Calculated properties

[r²SCAN+D4] tetragonal zinc bromide (ZnBr2) (No. 142): volume = 29.4 A^3/atom [observed: volume = 29.42 Å³/atom (diffraction)]
[B3LYP] spinel LiTi2O4: calculated bandgap = 0.81 eV
[TASK] monoclinic Ba2CuTeO6 (No. 12), on the r2SCAN structure: calculated bandgap = 1.18 eV
[optB88-vdW] orthorhombic La3CuO2S3 (No. 62): unit-cell edge length a = 14.071 Å, b lattice parameter = 3.939 Å, c-axis lattice parameter = 12.545 Å [observed: a = 14.032, b = 3.934, c = 12.521 Å (diffraction, on the paper's own axes)]
[revPBE] B2 LaAg: volume = 28.9 A^3/atom [observed: volume = 26.58 Å³/atom (diffraction)]
[vdW-DF3-opt2] paraelectric SbSI: volume = 29.5 A^3/atom [observed: volume = 29.73 Å³/atom (diffraction)]
[RPBE] cubic RbCaF3: rigidity modulus μ of the isotropic aggregate = 23.5 GPa, isotropic Young's modulus = 58.8 GPa, Poisson coefficient ν in the isotropic approximation = 0.253, stiffness matrix element C11 = 80.3 GPa, stiffness matrix element C12 = 19.5 GPa, stiffness matrix element C13 = 19.5 GPa [observed: shear modulus = 27.28 GPa (perovskite, 298 K, Hill average of measured single-crystal constants, ultrasonic pulse), Poisson's ratio = 0.27 (perovskite, 298 K, Hill average of measured single-crystal constants, ultrasonic pulse)]
[DFT (r2SCAN)] orthorhombic TiOCl (No. 59): rigidity modulus μ of the isotropic aggregate = 21.0 GPa, isotropic Young's modulus = 51.3 GPa, Poisson coefficient ν in the isotropic approximation = 0.218, stiffness matrix element C11 = 82.1 GPa, stiffness matrix element C12 = 25.3 GPa, stiffness matrix element C13 = 10.1 GPa
[PET-OMATPES (a learned potential that was trained on r²SCAN), at its own relaxed structure and not DFT's] tetragonal intermetallic Sc2Co (No. 140): heat of formation = -0.15 eV atom⁻¹ [observed: formation enthalpy = -0.277 eV per atom (give or take 0.02, by direct synthesis calorimetry)]
[BLYP] rock-salt EuTe: heat of formation = -1.76 eV atom⁻¹ [observed: formation enthalpy = -389.9 kJ/mol, or -2.021 eV/atom (rock-salt, 298 K)]
[revPBE+D3] CuB2O4 (I-42d): high-frequency dielectric constant = 4.89
[r²SCAN, harmonic] cubic BaZrO3 (remark: without LO-TO splitting): maximum zone-center phonon frequency (no LO-TO splitting) = 495 cm⁻¹ [observed: highest zone-centre phonon = 516 cm⁻¹ (cubic perovskite, single crystal, infrared reflectivity with Kramers-Kronig analysis)]
[r²SCAN+D4] tetragonal rubidium copper titanium sulfide (Rb2Cu2TiS4) (No. 132): volume = 22.7 A^3/atom [observed: volume = 22.95 Å³/atom (153 K, diffraction)]
[r²SCAN+rVV10] forsterite (Mg2SiO4) (Pnma): stiffness matrix element C33 = 340 GPa, stiffness matrix element C44 = 85.7 GPa, stiffness matrix element C66 = 72.1 GPa
[r²SCANh] orthorhombic cobalt phosphide (CoP) (No. 62): rigidity modulus μ of the isotropic aggregate = 127 GPa, isotropic Young's modulus = 316 GPa, Poisson coefficient ν in the isotropic approximation = 0.246, stiffness matrix element C11 = 403 GPa, stiffness matrix element C12 = 112 GPa, stiffness matrix element C13 = 97.2 GPa
[r²SCAN+rVV10] cubic intermetallic HoPt3 (No. 221): volume = 16.7 A^3/atom [observed: volume = 16.71 Å³/atom (diffraction)]
[r²SCAN0] L21 Pd2HfGa: volume = 16.0 A^3/atom
[rVV10] hexagonal tungsten boride (WB4) (No. 194): bulk elastic modulus = 290 GPa [observed: WB4 (hexagonal hP10, P63/mmc): bulk modulus = 262.5 GPa (single crystal, 295 K, single-crystal X-ray diffraction under pressure to 54 GPa)]
[AFQMC, under hydrostatic pressure] LiF (Fm-3m), on the r2SCAN structure (remark: in a supercell of 8 atoms, carried to the infinite crystal by the RPA): bulk elastic modulus = 70 GPa [observed: bulk modulus = 67.1 GPa (rocksalt, 293 K)]
[revPBE] orthorhombic dysprosium iron oxide (DyFeO3) (No. 62): heat of formation = -2.28 eV atom⁻¹ [observed: formation enthalpy = -1370 kJ/mol (298.15 K, solid-state electrochemical cells and DSC)]
[rev-vdW-DF2] CaFe2O4-type SrIn2O4: volume = 13.4 A^3/atom [observed: volume = 13.10 Å³/atom (diffraction)]
[DFT (r2SCAN)] wurtzite MgTe (No. 186): volume = 34.0 A^3/atom [observed: volume = 33.00 Å³/atom (diffraction)]
[rev-vdW-DF2] minium (Pb3O4): volume = 19.0 A^3/atom [observed: volume = 18.20 Å³/atom (293 K, diffraction)]
[r²SCAN+D3] B20 CoSi (P213): stiffness matrix element C33 = 440 GPa, stiffness matrix element C44 = 141 GPa, stiffness matrix element C66 = 141 GPa [observed: C44 = 115.9 GPa (single crystal, 300 K)]